| formula | symmetry | system | functional | result | lab value |
|---|---|---|---|---|---|
| CsCl-type InY | - | - | DFT-PBEsol | DOS within ~0.2 eV of EF 0.498 states/eV per atom; mean Fermi velocity ⟨vF⟩ 4.158 10⁵ m/s; ħω_p (directional average) 3.573 eV; direction-averaged ρλ 23.60 10⁻¹⁶ Ω m² | - |
| FeNbHf | Imma | using the TaNbFe cell parameters | LAK | DOS within ~0.2 eV of EF 0.707 states/eV per atom | - |
| Sr4ZnIn | P4/mmm | -2.4% uniaxial strain along [001] | DFT-PBEsol | DOS within ~0.2 eV of EF 0.715 states/eV per atom; energy difference ΔE with respect to the unstrained lattice 1.653 meV atom⁻¹; applied uniaxial stress (σ > 0 for tension) -0.625 GPa | - |
| Ni2PdPtSi2 | P4mm | - | DFT-PBEsol | DOS within ~0.2 eV of EF 0.156 states/eV per atom; Hill-averaged shear modulus GH 75.11 GPa; polycrystalline Young's modulus (Hill) 202.5 GPa; single-crystal elastic constant C11 278.3 GPa; single-crystal elastic constant C12 198.0 GPa; single-crystal elastic constant C13 167.8 GPa | - |
| Rh2Cu | I4/mmm | - | DFT-r2SCAN | DOS within ~0.2 eV of EF 1.360 states/eV per atom; mean Fermi velocity ⟨vF⟩ 3.314 10⁵ m/s; ħω_p (directional average) 6.236 eV; basal-plane Drude plasma energy ħω_p 6.208 eV; unscreened plasma frequency along c 6.292 eV; direction-averaged ρλ 5.328 10⁻¹⁶ Ω m² | - |
| Al2Pd | Fm-3m | - | DFT-HSE06 | DOS within ~0.2 eV of EF 0.330 states/eV per atom; mean Fermi velocity ⟨vF⟩ 12.41 10⁵ m/s | - |
| ordered Hf0.5Ti0.5Ge2 | Amm2 | +2.4% (001) biaxial strain, out-of-plane dimension fixed | DFT-PBEsol | DOS within ~0.2 eV of EF 0.351 states/eV per atom; energy difference ΔE with respect to the unstrained lattice 17.26 meV atom⁻¹; average in-plane normal stress (+ tensile, − compressive) 6.529 GPa | - |
| Cu4Ti | I4/m | - | DFT (LDA) | DOS within ~0.2 eV of EF 0.527 states/eV per atom | - |
| IrPd3In4 | P4/mmm | - | BLYP | DOS within ~0.2 eV of EF 0.342 states/eV per atom | - |
| B2 FeSi | - | at 12 GPa | DFT-PBEsol | DOS within ~0.2 eV of EF 0.363 states/eV per atom; mean Fermi velocity ⟨vF⟩ 2.043 10⁵ m/s; Hill-averaged shear modulus GH 152.1 GPa; polycrystalline Young's modulus (Hill) 392.9 GPa; single-crystal elastic constant C11 542.6 GPa; single-crystal elastic constant C12 200.3 GPa | FeSi (P213) at ambient pressure: shear modulus = 116.5 GPa (ultrasonic interferometry with synchrotron X-rays), Young's modulus = 310 GPa |
| Hf2VNbN4 | P3m1 | - | DFT-r2SCAN | DOS within ~0.2 eV of EF 0.333 states/eV per atom | - |
| Sn5Cu | Cmmm | - | DFT-r2SCAN | DOS within ~0.2 eV of EF 0.466 states/eV per atom | - |